Calculated properties

With hybrid DFT (HSE06), we obtain for As$_4$In$_5$P (Imm2) a m$_h$* (harmonic average over directions) of 0.083 m_0.
With DFT (PBEsol), we obtain for rock-salt HfN (Fm-3m) (-2.4% [111] uniaxial strain) a V/N of 11.2 A^3/atom. Experiment gives unstrained HfN (Fm-3m) a volume of 11.53 Å³/atom (diffraction).
Calculations on Cd$_2$Cs$_2$K$_2$SeTe$_3$ (C2) with PET-OMAD-S (machine-learned potential) yield a V/N of 37.6 A^3/atom.
Calculations on AlC$_2$STi$_4$ (P-6m2) with HSE12s yield a computed energy gap of 0.00 eV.